First-principles data

DD-r2SCANH predicts that molybdenum substituting for tantalum in TaO2F in Ima2 (site fraction 1/8) (remark: doubtful) has a computed max. energy gap near EF of 2.361 eV and a net spin magnetisation per cell of 1 Bohr magnetons. In the lab, undoped TaO2F (Pm-3m) shows an optical gap of 4.1 eV (powder, diffuse reflectance).

DD-r2SCANH predicts that a neutral vacant boron site (site 1 of 2) in Cd3B2O6 in P-1 (periodic cell with 44 atoms) has a computed max. energy gap near EF of 4.181 eV, a computed E_LUMO − E_HOMO of 4.181 eV, a net spin magnetisation per cell of 1 Bohr magnetons and a largest single-site spin moment (m_max) of 0.420 Bohr magnetons.

LDA predicts that indium substituting for boron in CuBO2 in I-42d (site fraction 1/10) (remark: doubtful: the result may have an error that comes from the set-up or the analysis) has a computed max. energy gap near EF of 0.298 eV.

HSE06 predicts that the neutral chlorine self-interstitial in TlScNa2Cl6 in R3 (periodic cell with 40 atoms) has a computed max. energy gap near EF of 2.992 eV, a computed E_LUMO − E_HOMO of 1.020 eV, a net spin magnetisation per cell of 1 Bohr magnetons and a largest single-site spin moment (m_max) of 0.285 Bohr magnetons.

GGA-PBEsol gives antimony substituting for cadmium in Zn2CdSe3 in P3m1 (site fraction 1/4) (remark: doubtful: the moment doesn't fit the electron count, so bands are partly filled on this k-mesh) a computed max. energy gap near EF of 0.686 eV and a computed E_LUMO − E_HOMO of 0.000 eV.

r²SCAN predicts that a neutral vacant gold site in AuKC2 in P4/mmm (periodic cell with 32 atoms) (remark: doubtful: the moment doesn't fit the electron count, so bands are partly filled on this k-mesh) has a computed max. energy gap near EF of 1.978 eV and a computed E_LUMO − E_HOMO of 0.000 eV.

GGA-PBEsol gives arsenic substituting for selenium (site 2 of 2) in Al2Cu2SSe3 in C2 (site fraction 1/18) a computed max. energy gap near EF of 1.095 eV and a computed E_LUMO − E_HOMO of 0.000 eV.

DD-PBE0 gives neutral phosphorus on the aluminum site (site 2 of 7) in Al7P5As2 in Cm (periodic cell with 42 atoms) a computed max. energy gap near EF of 1.211 eV, a net spin magnetisation per cell of 0.000 Bohr magnetons and a largest single-site spin moment (m_max) of 0.000 Bohr magnetons.

HSE06 gives a neutral vacant germanium site (site 4 of 7) in SnGe7Se3Te5 in Pm (periodic cell with 32 atoms) a computed max. energy gap near EF of 0.447 eV and a computed E_LUMO − E_HOMO of 0.000 eV.

MS2 gives BiYK2S4 in P2/m a computed max. energy gap near EF of 2.370 eV and a computed E_LUMO − E_HOMO of 2.370 eV.

HSE06 gives a neutral Hg vacancy (next to 1 Se and 3 Te) in Hg2ZnSeTe2 in P3m1 (24-atom cell) a computed max. energy gap near EF of 0.378 eV and a computed E_LUMO − E_HOMO of 0.000 eV.

r2SCAN+rVV10 predicts that C substituting for O (next to 2 Ga and 1 Ta) in wolframite-type GaTaO4 in P2/c (3.12% C) has a computed max. energy gap near EF of 2.376 eV and a computed E_LUMO − E_HOMO of 2.376 eV. As measured, undoped GaTaO4 (P2/c) has a band gap of 4.61 eV (powder, diffuse reflectance).